Computed values

Calculations on NZnZr3 (space group Cmcm) with r2SCAN yield a D_calc of 6.86 g/cc, an energy above the convex hull of competing phases of -55 meV atom⁻¹, a cohesion energy of 5.67 eV atom⁻¹ and a density of states at the Fermi level of 0.68 per eV per atom.
Calculations on Mg4Se5Zn (space group R3m) (temperature: 300, grain: 20, mass of: Se, mass: 127.6) with Boltzmann equation in r2SCAN+rVV10, with Se's mass set to 127.6 yield a wave-like tunneling fraction of the lattice thermal conductivity at 300 K from the Boltzmann transport equation in r2SCAN with the mass of one element altered of 1.07 %, a four-phonon contribution to the total scattering rate of heat-carrying phonons at 300 K with one element's mass modified (BTE, r2SCAN) of 14.0 %, a phonon mean free path at 50% cumulative lattice thermal conductivity at 300 K (BTE, r2SCAN, one element's mass changed) of 61.9 nm, a r2SCAN phonon thermal conductivity in the a direction at 300 K from Boltzmann transport theory with one element's mass artificially altered of 13.98 W m⁻¹ K⁻¹, a phonon thermal conductivity along the b axis at T = 300 K from r²SCAN Boltzmann transport calculations with the mass of one atomic species modified of 13.98 W m⁻¹ K⁻¹ and a c-axis lattice thermal conductivity at 300 K from the Boltzmann transport equation in r2SCAN with the atomic mass of one element altered of 11.25 W m⁻¹ K⁻¹.
Calculations on AgGaSe3Zn (space group Cm) with r2SCAN+rVV10 yield a lattice thermal conductivity along the a axis at 300 K from the Boltzmann transport equation with r2SCAN of 1.66 W m⁻¹ K⁻¹, a phonon thermal conductivity along b at 300 K from r²SCAN Boltzmann transport calculations of 2.36 W m⁻¹ K⁻¹, a r2SCAN BTE lattice thermal conductivity along c at 300 K of 1.60 W m⁻¹ K⁻¹, a phonon mean free path at which the normalized cumulative κ_L reaches 0.5 (BTE with r2SCAN, T = 300 K) of 21.7 nm, an average LTC at 300 K excluding isotope scattering, from r2SCAN Boltzmann transport calculations of 1.90 W m⁻¹ K⁻¹ and a four-phonon scattering fraction for heat-carrying modes at 300 K from the Boltzmann transport equation with r2SCAN of 29.4 %.
In experiments on Al6O11Sr2 (Pnnm), the volume is 11.84 Å³/atom (diffraction). Calculations on Al6O11Sr2 (space group Pnnm) with r2SCAN yield an average volume per atom of 11.8 Å³ per atom.